orthorhombic ClO<sub>2</sub>OsF<sub>6</sub> (Pmmn) | r2SCAN+rVV10 | mean atomic volume 14 Å3/atom
monoclinic YCN<sub>2</sub>I (P2<sub>1</sub>/m) | r2SCAN+rVV10 | mean atomic volume 21 Å3/atom
BaIr2As2 (P3221) | r2SCAN+rVV10 | mean atomic volume 21 Å3/atom
OsSbP (Pmn21) | DFT-r2SCAN | mean atomic volume 18 Å3/atom
rhombohedral Au<sub>3</sub>Rb<sub>3</sub>As<sub>2</sub> (R-3m) | r2SCAN+rVV10 | mean atomic volume 29 Å3/atom
Na2Mg3Cl8 (R-3m) | r2SCAN+rVV10 | mean atomic volume 23 Å3/atom
monoclinic MoLuBO<sub>6</sub> (P2<sub>1</sub>) | r2SCAN+rVV10 | mean atomic volume 11 Å3/atom
monoclinic Cr<sub>2</sub>AlSeCl<sub>7</sub> (Cm) | r2SCAN+rVV10 | mean atomic volume 22 Å3/atom
orthorhombic RaI<sub>2</sub> (Pnma) | r2SCAN+rVV10 | mean atomic volume 44 Å3/atom
hexagonal Pd<sub>3</sub>Mn (P6<sub>3</sub>/mmc) | DFT-r2SCAN | mean atomic volume 15 Å3/atom; vs lab value: Pd3Mn (I4/mmm): volume = 14.83 Å³/atom (diffraction)
orthorhombic Cu<sub>2</sub>Tl<sub>2</sub>SiSe<sub>4</sub> (Ibam) | r2SCAN+rVV10 | mean atomic volume 23 Å3/atom
rhombohedral Hf<sub>9</sub>B<sub>2</sub>C<sub>8</sub> (R-3m) | DFT-r2SCAN | mean atomic volume 12 Å3/atom
Ag3BS3 (R3) | r2SCANh | mean atomic volume 20 Å3/atom
cubic BiNb<sub>3</sub> (Pm-3n) | DFT-r2SCAN | mean atomic volume 19 Å3/atom
hexagonal GaIn<sub>2</sub>Au<sub>2</sub> (P6<sub>3</sub>/mmc) | DFT-r2SCAN | mean atomic volume 22 Å3/atom
Mg2Ni6B (Fm-3m) | DFT-PBE | mean atomic volume 12 Å3/atom
cubic RhFeF<sub>6</sub> (Fm-3m) | DFT-r2SCAN | mean atomic volume 15 Å3/atom
monoclinic InIBr<sub>2</sub> (C2/m) | optB86b-vdW | mean atomic volume 40 Å3/atom
Ba3Dy4O9 (R32) | DFT-r2SCAN | mean atomic volume 17 Å3/atom; vs lab value: Ba3Dy4O9 (R3): volume = 17.13 Å³/atom (diffraction)
trigonal Bi<sub>2</sub>Ge<sub>2</sub>Po<sub>2</sub>Te<sub>3</sub> (P3m1) | r2SCAN+D4 | mean atomic volume 32 Å3/atom
hexagonal AuPdKCs<sub>2</sub> (P6<sub>3</sub>/mmc) | DFT-PBE | mean atomic volume 43 Å3/atom
tetragonal AcOBr (P4/nmm) | optB86b-vdW | mean atomic volume 23 Å3/atom; vs lab value: volume = 22.62 Å³/atom (diffraction)
Li2HgCl4 (I-4) | HSEsol | mean atomic volume 25 Å3/atom
orthorhombic Re<sub>3</sub>WHf<sub>2</sub> (Ama2) | DFT-r2SCAN | mean atomic volume 17 Å3/atom
monoclinic V<sub>3</sub>Hg<sub>2</sub>F<sub>12</sub> (C2/m) | r2SCAN+U | mean atomic volume 26 Å3/atom
orthorhombic Pd<sub>3</sub>K<sub>2</sub>Te<sub>4</sub> (Fmmm) | DFT-r2SCAN | mean atomic volume 31 Å3/atom
tetragonal Ni<sub>2</sub>Cs<sub>3</sub>I<sub>7</sub> (I4/mmm) | r2SCAN+U | mean atomic volume 40 Å3/atom
monoclinic CrFe<sub>4</sub>O<sub>8</sub> (Cm) | r2SCAN+U | mean atomic volume 11 Å3/atom
Hg2CuTi-type AlMnTi<sub>2</sub> | DFT-PBE | mean atomic volume 15 Å3/atom
hexagonal MoCaC<sub>2</sub> (P6<sub>3</sub>/mmc) | DFT-r2SCAN | mean atomic volume 13 Å3/atom
tetragonal FeClF<sub>2</sub> (I4<sub>1</sub>/amd) | r2SCAN+U | mean atomic volume 20 Å3/atom
rhombohedral CrNaF<sub>6</sub> (R-3) | r2SCAN+U | mean atomic volume 14 Å3/atom